Formula & Symmetry & System & measured & Functional & Remark & Result \\
\hline
triclinic gadolinium yttrium oxide Gd$_{3}$Y$_{13}$O$_{24}$ & P1 & - & - & r²SCAN & without LO-TO splitting & maximum zone-center phonon frequency (no LO-TO splitting) 587 cm⁻¹ \\
triclinic BrClH$_{3}$NSn & P1 & - & - & rev-vdW-DF2 & - & volume 18.1 Å^3/atom \\
orthorhombic cadmium metastannate & Pnma & temperature: 300, bands: hse06, carriers: electrons, doping: 19 & band gap 3.0 eV (powder) & derived from HSE06 and from r²SCAN's bands fitted to HSE06's (with spin-orbit coupling) & - & computed E$_{g}$ (with SOC) 2.57 eV \\
monoclinic tantalum oxide Ta$_{6}$O & C2/m & (010) face & - & r²SCAN & - & E$_{surf}$ 2.32 J/m² \\
Al7BN8 & P3m1 & - & - & r²SCAN & - & static dielectric constant κ 9.0 \\
orthorhombic scandium gallium silicide Sc$_{2}$GaSi & Amm2 & - & - & r²SCAN & - & bulk modulus B$_{0}$ 95 GPa \\
hexagonal intermetallic W$_{3}$Ir & P6$_{3}$/mmc & - & - & r²SCAN & - & volumetric mass density 19.92 g/cm^3; E$_{compound}$ − E$_{competing}$ phases 324 meV atom⁻¹; E$_{coh}$ 7.58 eV atom⁻¹; DOS at the Fermi level 1.13 per eV per atom \\
Co3Ti15N11 & P4/mmm & - & - & r²SCAN & - & volume 10.6 Å^3/atom \\
BaSiBr & I-4 & - & - & r²SCAN & - & electronic contribution to the dielectric constant from r2SCAN 4.36 \\
tetragonal ordered Ta$_{0.5}$Nb$_{2.5}$Ga & P$\bar{4}$m2 & - & - & GGA-PBEsol & - & volumetric mass density 9.70 g/cm^3; E$_{compound}$ − E$_{competing}$ phases 61 meV atom⁻¹; DOS at the Fermi level 1.56 per eV per atom \\
HgIn3C2 & Pmma & - & - & r²SCAN & - & spin polarization P of the electric current (P < 0 for minority spin) 0.00 %; lowest Drude plasma frequency in any crystal direction 0.87 eV; free-carrier plasma frequency along the direction where it is highest 6.49 eV; ρ$_{0λ}$ 18.0 10⁻¹⁶ Ω m²; resistivity–mean free path product along the most favorable axis 12.1 10⁻¹⁶ Ω m²; product of bulk resistivity and mean free path along the least favourable axis 250.3 10⁻¹⁶ Ω m² \\
tetragonal iron aluminum boride Fe$_{5}$AlB$_{2}$ & I4/mcm & (102) face & - & r²SCAN & - & work function 4.53 eV \\
tetragonal ordered In$_{0.5}$Al$_{0.5}$P & I$\bar{4}$2d & - & - & ensemble Monte Carlo (on r²SCAN's valleys corrected by HSE06) & - & electron drift velocity at 100 kV/cm 1.14 10⁷ cm/s \\
rhombohedral thallium lanthanum selenide TlLaSe$_{2}$ & R$\bar{3}$m & carriers: holes & - & a model fitted to full electron-phonon transport (PBEsol, on bands fitted to HSE06's) & - & p-type PF_max (averaged over directions, model fitted to full electron-phonon matrix elements) 3.4 μW/(cm K²) \\
CaAl2Ge2As4 & P-3m1 & - & - & HSE & - & total magnetic moment per atom 0.00 μB per atom \\
CsGaGe28P4 & F-43m & temperature: 300, bands: hse06, carriers: electrons, doping: 19 & - & perturbation theory (r²SCAN) & - & electronic contribution to the dielectric constant as entered in AMSET 12.2 \\
BaRuIrB2 & I-4m2 & - & - & r²SCAN & - & bulk modulus B$_{0}$ 97 GPa \\
hexagonal NSSc$_{2}$ & P6$_{3}$/mmc & - & - & r²SCAN & - & bulk resistivity at room temperature 26.9 μΩ·cm \\
rhombohedral B$_{2}$S$_{4}$W & R$\bar{3}$m & temperature: 300 & - & Boltzmann equation in r²SCAN+rVV10 & - & average lattice thermal conductivity at 300 K from the Boltzmann transport equation with r2SCAN 141.45 W/mK; average frequency-normalised phonon broadening at 300 K from r2SCAN including dispersion interactions 0.2 %; fractional contribution of intermode tunnelling to κ$_{ph}$ at T = 300 K from the phonon Boltzmann equation in r2SCAN 0.00 % \\
monoclinic Ga$_{3}$InMg$_{4}$Sb$_{4}$Se$_{4}$ & Pm & donors: 5, acceptors: 5, bias: 0.3 & - & Kwant, on bands from HSE06 with spin-orbit coupling & - & tunnelling current density under 0.3 V reverse bias 4.6 log₁₀ of A/cm²; zero-bias tunneling resistance -4.1 log₁₀ of Ω cm²; forward-bias peak tunneling current 2.3 log₁₀ of A/cm² \\
monoclinic AuHgKSnTe$_{4}$ & C2 & temperature: 300 & - & Boltzmann equation in PET-MAD, on a structure that the potential relaxed and DFT didn't & - & off-diagonal fraction κ$_{OD}$/κ$_{L}$ at 300 K (phonon Boltzmann transport, MLFF) 18.25 %; Γ$_{4ph}$/Γ$_{total}$ of heat-carrying modes (300 K, BTE, ML potential) 19.0 %; cutoff MFP giving half of the total lattice thermal conductivity at 300 K by the BTE with a machine-learned force field 13.3 nm; aa component of the lattice thermal conductivity tensor at 300 K (phonon Boltzmann equation, ML interatomic potential) 0.63 W/mK; MLIP-BTE κ$_{l}$ ∥ b at 300 K 0.28 W/mK; lattice thermal conductivity along the c axis at 300 K (BTE, MLIP) 0.24 W/mK \\
tetragonal strontium copper oxide Sr$_{6}$Cu$_{2}$O$_{9}$ & P4/mnc & - & - & r²SCAN+U & - & total magnetic moment per atom 0.00 μB per atom \\
GaNbO4 & P2/c & - & - & r²SCAN & - & total magnetic moment per atom 0.00 μB per atom \\
PdGe2O6 & Pbcn & - & - & HSE & - & computed direct band gap 2.82 eV; computed E$_{g}$ (with SOC) 2.74 eV; volumetric mass density 6.76 g/cm^3; E$_{compound}$ − E$_{competing}$ phases 96 meV atom⁻¹ \\
tetragonal intermetallic Li$_{6}$Ag$_{3}$Sn & P4/mmm & (105) face & - & r²SCAN & - & work function 3.33 eV \\
Al2CTe & I-42d & - & - & HSE & - & volume 18.5 Å^3/atom \\
rhombohedral bismuth molybdenum oxide Bi$_{7}$Mo$_{7}$O$_{30}$ & R3 & - & - & r²SCAN+U & - & volume 13.6 Å^3/atom \\
tetragonal tantalum orthoborate & I4$_{1}$/a & gap: HSE06, wavelength: 400, thickness: 500 & - & an independent-particle absorption spectrum (r²SCAN, shifted to HSE06's gap) & - & computed blueshift of the optical absorption onset from the electronic band gap 0.17 eV; n at 400 nm 2.32; Δn(400 nm) 0.104 \\
tetragonal intermetallic W$_{2}$Ir$_{2}$InGa & P$\bar{4}$m2 & - & - & r²SCAN & - & volumetric mass density 14.33 g/cm^3; E$_{coh}$ 6.00 eV atom⁻¹; DOS at the Fermi level 0.017 per eV per atom \\
L-antimony(III) oxide fluoride & - & (100) face & - & r²SCAN & - & E$_{surf}$ 0.06 J/m² \\
hexagonal intermetallic Zr$_{3}$Ag & P6$_{3}$/mmc & - & Zr3Ag (P4/mmm): volume 20.78 Å³/atom (diffraction) & r²SCAN+rVV10 & - & volume 21.2 Å^3/atom \\
rhombohedral ordered Mg$_{0.5}$Cd$_{0.5}$Te$_{2}$ & R$\bar{3}$ & temperature: 900, bands: hse06, carriers: electrons, doping: 19 & - & AMSET without the carriers' screening of phonons (r²SCAN's bands fitted to HSE06's, with spin-orbit coupling) & - & electron mobility at 900 K (AMSET) 6 cm²/Vs; electron mobility μ$_{e}$ at 900 K along the second-highest-mobility axis (AMSET) 6 cm²/Vs; POP share of the total electron scattering rate at 900 K (pure crystal) 96 %; electron POP scattering rate at 900 K (undoped crystal) 241.3 per ps; μ$_{n}$ from AMSET at 900 K and 10¹⁹ electrons/cm³ 5 cm²/Vs; AMSET n-type conductivity at 900 K for n = 10¹⁹ cm⁻³ 8 S/cm \\